Task: estimate the PBEsol result for Ca2ScPd4Ge3 in P-4m2.
Answer: formation energy -0.79 eV per atom

Task: estimate the GFN1-xTB (tight binding) result for orthorhombic ordered Ge2.5Si4.5C in Pmm2, #25.
Answer: density of states within about 0.4 eV of the Fermi level 0.100 states/eV per atom

Q: What does HSE06 give for the (100) tetragonal Ru2SrGeAs surface in I4mm, #107 (d_slab = 6.3 Å)?
A: The calculated band gap is 0.00 eV.

Task: estimate the r2SCAN result for a neutral O vacancy (site 1 of 2) in TiSiO4 in P63mc (36-atom cell, from the pure elements).
Answer: formation energy 5.94 eV

Task: estimate the BEEF-vdW result for a neutral La interstitial in LaPdBi2 in C2/m (32-atom cell).
Answer: density of states within about 0.4 eV of the Fermi level 0.515 states/eV per atom

Q: What does HSE06 give for the point defect Ge_Si (9-fold site) in orthorhombic Zr5Si3 in Fmmm, #69 (1 out of 12)?
A: The substitution energy is 0.21 eV.

Task: estimate the PET-MAD-S 1.6 (machine-learned potential) result for rhombohedral AgYSSe in R-3m, #166.
Answer: formation energy -1.48 eV per atom

Task: estimate the PBEsol result for the neutral point defect V_Sb in tetragonal SnAu2BaSb in I-4m2, #119 (25-atom simulation cell, with respect to the elemental phases).
Answer: formation energy 1.18 eV

Task: estimate the HSE06+D3(BJ) result for the point defect S_Se (site 4 of 7) in trigonal W3NbSe7Te in P3m1, #156 (1 out of 21) (remark: doubtful: it includes the strain energy of another functional's geometry).
Answer: substitution energy -0.55 eV

Task: estimate the r2SCAN result for the point defect Nb_Ta in cubic TaAlBa2O6 in Fm-3m, #225 (1 out of 4).
Answer: lattice constant a 7.974 Å, mean distance from the doped site to its 6 nearest neighbours 2.013 Å and change in volume per atom 0.021 %

Q: What does r2SCAN give for the (100) surface of ε-Ag3Sn in Pmmn (7.2 Å film)?
A: The calculated band gap is 0.00 eV.
In experiments on bulk Ag3Sn (Pmmn), the band gap is 0 eV (a metal, no gap).

Q: What does HSE06 give for monoclinic BiAc2Li4Rb2Sb3 in Cm, #8?
A: The density is 5.236 g/cm³, the mean distance to the nearest neighbour is 3.062 Å, the lattice constant a is 20.89 Å, the lattice constant b is 4.848 Å, the lattice constant c is 8.391 Å and the β of the conventional cell is 113.7 °.

Task: estimate the HSE06 result for the point defect Cr_Ca in fluorite CaF2 (1 out of 8).
Answer: calculated widest gap near the Fermi level 4.365 eV, calculated gap between filled and empty levels 4.365 eV, net spin moment of the cell 4 μB and largest spin moment on one atom 3.459 μB
Experiment gives undoped CaF2 (Fm-3m) a band gap of 11.8 eV.

Task: estimate the HSE06 result for the (110) cubic NbTi surface in Pm-3m, #221 (d_slab = 18.2 Å).
Answer: calculated band gap 0.00 eV

Q: What does PET-OMat-S (machine-learned potential) give for tetragonal Ca2SrBa3 in P4/mmm, #123?
A: The shear modulus (Hill average) is 5.58 GPa, the Young's modulus (Hill average) is 14.21 GPa, the elastic constant C11 is 14.53 GPa, the elastic constant C12 is 9.67 GPa, the elastic constant C13 is 9.12 GPa and the elastic constant C33 is 11.07 GPa.

Task: estimate the HSE12s result for rhombohedral Sn4Cu2Ni in R-3m, #166.
Answer: density of states within about 0.2 eV of the Fermi level 0.312 states/eV per atom

Q: What does rVV10 give for monoclinic ordered MoSe0.5Te1.5 in P2/m, #10?
A: The calculated widest gap near the Fermi level is 0.551 eV and the calculated gap between filled and empty levels is 0.551 eV.

Q: What does LDA give for antifluorite Mg2Si?
A: The calculated smallest direct gap is 1.793 eV.
In the lab, Mg2Si (Fm-3m) shows a smallest direct gap of 2.17 eV (roughly, at 77 K, by reflectivity).

Q: What does HSE06 give for orthorhombic TiZn2O4 in Imma, #74?
A: The calculated widest gap near the Fermi level is 3.130 eV and the calculated gap between filled and empty levels is 3.130 eV.
Measurements on TiZn2O4 (cubic inverse spinel, Fd-3m) find an optical gap of 3.44 eV (direct Tauc plot, phase assigned within multiphase powder, diffuse reflectance Tauc plot).

Q: What does optB88-vdW give for the (100) tetragonal ZnRuBaP surface in P4/nmm, #129 (d_slab = 4.0 Å)?
A: The density of states within about 0.2 eV of the Fermi level is 1.065 states/eV per atom.

Q: What does r²SCAN+SOC give for the (110) tetragonal CuPt2Ti surface in P4/mmm, #123 (d_slab = 6.8 Å)?
A: The surface energy is 1.56 J/m².

Q: What does PET-OMat-S (machine-learned potential) give for the neutral point defect V_W (next to 3 S and 3 Se) in orthorhombic W3NbS6Se2 in Imm2, #44 (24-atom simulation cell, with respect to the elemental phases) (remark: doubtful: it includes the strain energy of another functional's geometry)?
A: The formation energy is 5.22 eV.

Task: estimate the WC result for the point defect Bi_Sn (5-fold site) in orthorhombic Sn2AuNiLa in Cmme, #67 (1 out of 12).
Answer: density of states within about 0.4 eV of the Fermi level 0.425 states/eV per atom

Task: estimate the r2SCAN result for the (100) tetragonal AlGa3Ca surface in I4mm, #107 (d_slab = 6.5 Å).
Answer: surface energy 0.79 J/m²